Benchmark for orthorhombic CrI2

Volume: measured: 33.43 Å³/atom (diffraction) | calculated: r2SCAN+U+rVV10 33.69 Å³/atom; r2SCAN+D3(BJ) 33.46 Å³/atom; HSE06+D3 34.81 Å³/atom; r2SCAN+rVV10 33.36 Å³/atom; PET-OMat-S+D3(BJ) (machine-learned potential) 31.82 Å³/atom; PBE+D3(BJ) 31.36 Å³/atom; rVV10 33.56 Å³/atom
Formation energy: measured: -159 kJ/mol, or -0.549 eV/atom (formation enthalpy, orthorhombic) | calculated: PET-OMat-S+D3(BJ) (machine-learned potential) -0.605 eV/atom; PBE+D3(BJ) -0.612 eV/atom; r2SCAN+U+rVV10 -0.57 eV/atom; r2SCAN+rVV10 -0.593 eV/atom